First-principles data

Ba3As2Sb (P-62m)
functional: r²SCAN
effective mass of electrons: 0.28 m_0

ScGeBiTe4, atomically thin sheet, biaxially strained in plane by +1.5%
functional: LDA
remark: doubtful
electron affinity: 5.20 eV

Fe5RuPd4 (Cmmm)
functional: v2-sregTM
density of electronic states g(E) within roughly 0.2 eV on either side of the Fermi level: 0.863 states/eV per atom
spin polarization near EF: -16.36 %
largest local magnetic moment (spin contribution): 2.951 μ_B

C26H12S8 (P-1), under 2 GPa pressure
functional: HSE06+D3(BJ)
remark: doubtful
effective mass of electrons: 1.74 m_0

Cu2GaScO4 (P-3m1)
functional: SevenNet-l3i5 (machine-learned potential)
remark: without LO-TO splitting
highest Γ-point phonon frequency: 730 cm⁻¹

NbMoS4 (R3m), +1.5% shear deformation between [11-20] and [1-100]
functional: r2SCAN+D3(BJ)
density of electronic states g(E) within roughly 0.2 eV on either side of the Fermi level: 0.439 states/eV per atom
elastic strain energy: 0.922 meV atom⁻¹
shear component of the stress tensor: 1.072 GPa

Ba2Bi2Se7 (Imma)
functional: PBEsol
formation energy from the elements: -0.79 eV atom⁻¹

Y3Co7Pt2 (R-3m)
functional: SevenNet-0 (machine-learned potential)
remark: without LO-TO splitting
highest Γ-point phonon frequency: 242 cm⁻¹

Cu2ZnGeS4 (P1)
functional: r²SCAN
formation energy from the elements: -0.57 eV atom⁻¹

Ti5TaRu6 (Cmmm), (100) in-plane biaxial strain of -1%
functional: vdW-DF2
density of electronic states g(E) within roughly 0.4 eV on either side of the Fermi level: 0.557 states/eV per atom

In2Se3 (R-3m), under 2 GPa pressure
functional: LDA
remark: doubtful
density of electronic states g(E) within roughly 0.2 eV on either side of the Fermi level: 0.836 states/eV per atom

GeWS2Se2 (C2/m)
functional: r2SCAN+rVV10
volume per atom: 21.4 Å³ per atom

MnCoIn (I4mm)
functional: PBEsol
volume per atom: 14.5 Å³ per atom

stannite Cu2MnSnS4 (I-42m), ε_[001] = -1%, uniaxial
functional: LDA
density of electronic states g(E) within roughly 0.2 eV on either side of the Fermi level: 0.182 states/eV per atom
spin polarization near EF: 28.07 %
largest local magnetic moment (spin contribution): 4.158 μ_B
experimental value: Cu2MnSnS4 (I-42m): ordered moment 4.28 μB (for Mn, at 2 K, by neutron diffraction, on a single crystal)

HfZrSi2O8 (Cm)
functional: SevenNet-0 (machine-learned potential)
volume per atom: 12.4 Å³ per atom

C14H8Se2 (P21/c)
functional: HSE06+D3(BJ)
volume per atom: 11.4 Å³ per atom
experimental value: volume 12.07 Å³/atom (298 K, diffraction)

C8H4Cl2N2 (C2/c), under 4 GPa pressure
functional: LDA
effective mass of electrons: 2.61 m_0

KNbN2 (Fd-3m)
functional: LDA
calculated band gap Eg: 1.26 eV

ZnNi3O4 (Pm-3n)
functional: r²SCAN
volume per atom: 9.3 Å³ per atom

CsMg2Sn2As3 (Pmmm)
functional: PET-MAD-S 1.6 (machine-learned potential)
remark: without LO-TO splitting
highest Γ-point phonon frequency: 273 cm⁻¹

Li2Lu2Pd2PbSi (R3m)
functional: PBEsol
minimum optical phonon frequency ω_min at the Γ point (imaginary modes negative): 63.18 cm⁻¹

BaAgPO4 (P-42c)
functional: LDA
remark: doubtful: it includes the strain energy of another functional's geometry
total energy with respect to the I-4-ordered phase: 70.98 meV atom⁻¹

Pb2Hg2S3Te (R3m)
functional: HSE06
calculated band gap Eg: 0.90 eV

Co7Ag (P-6m2)
functional: BEEF-vdW
density of electronic states g(E) within roughly 0.2 eV on either side of the Fermi level: 0.774 states/eV per atom
spin polarization near EF: -63.99 %
largest local magnetic moment (spin contribution): 1.695 μ_B